Calculated properties

When olivine-type InLiO4Si is calculated with r2SCAN+rVV10, the electron effective mass for density of states calculations is 0.42 m₀, the electron effective mass in the lightest direction is 0.38 m₀, the m*e along the heaviest axis is 0.51 m₀, the energy of the next band above the CBM at the same k-point, relative to the CBM is 1.75 eV, the DOS effective mass md* for holes is 8.59 m₀ and the minimum eigenvalue of the hole effective-mass tensor is 1.47 m₀. We ran PBEsol on Si: the Si(001) surface with 4 Cl added and 2 Si removed, structure 72a804 and found that its E_rel (start = 0) is -0.71 eV. We ran DFT (r2SCAN) on hexagonal Ag5Au3O12Sn4 (space group P-62m, hexagonal) and found that its density is 8.53 g/cm^3, its signed distance to the hull of all other phases (positive above) is 65 meV/atom and its total DOS at the Fermi energy is 0.17 per eV per atom. When LaThNi4 (space group P4/nmm) is calculated with DFT (r2SCAN), the density is 9.31 g/cm^3, the signed distance to the hull of all other phases (positive above) is 30 meV/atom, the E_coh per atom is 5.06 eV atom⁻¹ and the total DOS at the Fermi energy is 0.41 per eV per atom. When Tl4SiO4 (space group I-4) is calculated with DFT (r2SCAN), the V/N is 22 Å³/atom. When Nb–VO–Sr complex (threefold O site) in HfO2 at Δμ(O) = −2 eV is calculated with r2SCAN (Freysoldt) (remark: Fermi level 2 eV below the conduction edge), the formation energy E_f is 3.00 eV. We ran r2SCAN (Freysoldt) on C-doped Al34Ga12In2N48 and found that its depth of the (+/−) charge transition level is 0.654 eV and its U (correlation energy) is 0.201 eV. As measured, Co2FeGe (Fm-3m) has a saturation moment per atom of 1.385 μB (full-Heusler). When cubic Co2FeGe (space group Fm-3m, cubic) is calculated with DFT (LDA), the magnetic moment per atom is 1.2 μB/atom. When tetragonal InIrLaSn2 (space group P4/nmm, tetragonal) is calculated with DFT (r2SCAN), the density is 9.03 g/cm^3, the signed distance to the hull of all other phases (positive above) is 51 meV/atom, the E_coh per atom is 4.61 eV atom⁻¹ and the total DOS at the Fermi energy is 0.35 per eV per atom. When orthorhombic H4MgSr (space group Cmc21, orthorhombic) is calculated with DFT (r2SCAN), the enthalpy of formation is -0.5 eV atom⁻¹. We ran r2SCAN+rVV10 on rhombohedral cadmium chloride (space group R-3m, rhombohedral) and found that its magnetic moment per atom is 0.0 μB/atom. When rhombohedral I2Li4Te (space group R-3m, rhombohedral) is calculated with r2SCAN, of the electrons alone, the refraction index is 1.888 and the Δn is 0.018.